DFT results

| Crystal | Symmetry | Case | experiment | Functional | Remark | Maximum zone-center phonon frequency (no LO-TO splitting) [cm^-1] |
|---|---|---|---|---|---|---|
| Al6P2As3Sb | Cm | +0.8% uniaxial strain along [001] | - | DFT (PBE) | without LO-TO splitting | 391 |
| In2NbO8Sb | Cm | - | - | r2SCAN meta-GGA | without LO-TO splitting | 897 |
| C15 Al2Sc | - | (001) in-plane biaxial strain of +4.5% | - | r2SCAN meta-GGA | without LO-TO splitting | 423 |
| Bi2CdSi | P3m1 | - | - | MACE-MPA-0 (machine-learned potential) | without LO-TO splitting | 256 |
| KLiTa2O6 | C2 | - | - | SevenNet-0 (machine-learned potential) | without LO-TO splitting | 748 |
| AsIn3P2 | P3m1 | (0001) in-plane biaxial strain of +1.5% | - | DFT-LDA | without LO-TO splitting | 323 |
| Pb2SnHfO6 | R3m | - | - | SevenNet-0 (machine-learned potential) | without LO-TO splitting | 751 |
| Co3NiSiSn | P3m1 | - | - | SevenNet-0 (machine-learned potential) | without LO-TO splitting | 295 |
| Sr2BiAsO6 | I4/m | - | - | MACE-MPA-0+D3(BJ) (machine-learned potential) | without LO-TO splitting | 701 |
| CdSeTeZn | P3m1 | +1.6% uniaxial deformation along [11-20] | - | PBE+D3 | without LO-TO splitting | 229 |
| L12 Ni3Mn | Pm-3m | - | - | DFT (PBEsol) | without LO-TO splitting | 300 |
| YScN2 | P4/mmm | +2% uniaxial strain along [110] | - | DFT-LDA | without LO-TO splitting | 540 |
| CrCl3 (chromic chloride) | - | two-dimensional (2D) nanosheet, biaxially strained in plane by +1% | - | MACE-MPA-0 (machine-learned potential) | without LO-TO splitting | 346 |
| Ba2NbO6Sn | P4/mmm | - | - | SevenNet-l3i5 (machine-learned potential) | without LO-TO splitting | 541 |
| CrFeNi4Pt2 | Pmmm | - | - | PET-OMat-S (machine-learned potential) | without LO-TO splitting | 255 |
| CuCd | Fd-3m | - | - | r2SCAN meta-GGA | without LO-TO splitting | 166 |
| CoNi3Si8 | Pmmm | (001) in-plane biaxial strain of +1% | - | PET-MAD-S 1.6 (machine-learned potential) | without LO-TO splitting | 404 |
| BAs (boron monoarsenide) | P6_3/mmc | (0001) plane strained biaxially by +1%, remaining dimensions unchanged | unstrained BAs (zinc blende, F-43m): highest zone-centre phonon 698 cm⁻¹ (single crystal, 294 K, Raman spectroscopy) | DFT-LDA | without LO-TO splitting | 815 |
| ordered PbSe0.25S0.75 | Pm-3m | (001) plane strained biaxially by +2.4%, remaining dimensions unchanged | - | DFT (PBE) | without LO-TO splitting | 106 |
| BiGe2Sb3Te8 | Pm | - | - | MACE-MPA-0 (machine-learned potential) | without LO-TO splitting | 145 |
| GaInSeTe | R3m | (0001) in-plane biaxial strain of -3% | - | SevenNet-0+D3(BJ) (machine-learned potential) | without LO-TO splitting | 257 |
| ordered Ge0.25Si0.75 | R3m | (0001) in-plane biaxial strain of -2% | Ge0.25Si0.75 (diamond-type random alloy, Fd-3m): highest zone-centre phonon 502 cm⁻¹ (film, 300 K, Raman scattering) | DFT-LDA | without LO-TO splitting | 522 |
| defect chalcopyrite cadmium aluminum selenide | - | (001) in-plane biaxial strain of +2.4% | - | DFT (PBEsol) | without LO-TO splitting | 367 |
| ordered In0.5Ga0.5Te | P6_3mc | - | - | PBE+D3(BJ) | without LO-TO splitting | 245 |